| compound | space group | case | functional | result | experimental value |
|---|---|---|---|---|---|
| CsAu3Se2 | P-3m1 | -2.25% biaxial strain in the (10-10) plane | r2SCAN meta-GGA | volume 30.9 Å³/atom | unstrained CsAu3Se2 (P-3m1): volume = 29.64 Å³/atom (diffraction) |
| ZrTeO5 | Amm2, no. 38 | - | DFT (PBEsol) | lattice constant a 3.868 Å; lattice constant b 3.908 Å; lattice constant c 13.40 Å; density 4.899 g/cm³; mean distance to the nearest neighbour 1.920 Å | - |
| stannic oxide | - | sheet, on the lattice of PtO2 | DFT (PBEsol) | ionization potential 8.64 eV | - |
| molybdenum(IV) selenide | - | sheet | HSE06@PBE | theoretical smallest direct gap 1.892 eV | - |
| wurtzite CdS | P63mc | +1.6% biaxial strain in the (0001) plane | r2SCAN meta-GGA | theoretical band gap 1.35 eV | unstrained CdS (hexagonal, P63mc): band gap = 2.42 eV |
| La2SO6 | C2/c, no. 15 | +1.6% biaxial strain in the (010) plane | DFT (PBE) | longest distance from O to its first shell of neighbours 2.453 Å; strain normal to the (010) plane -1.545 % | - |
| Au2Pb | Fd-3m, no. 227 | -2% biaxial strain in the (001) plane | PBE0 | theoretical band gap 0.00 eV | unstrained Au2Pb (Fd-3m): band gap = 0 eV (a metal, no gap) |
| AuAg3 | Cmmm, no. 65 | +2.4% shear strain between [010] and [100] | DFT (PBE) | theoretical band gap 0.00 eV | - |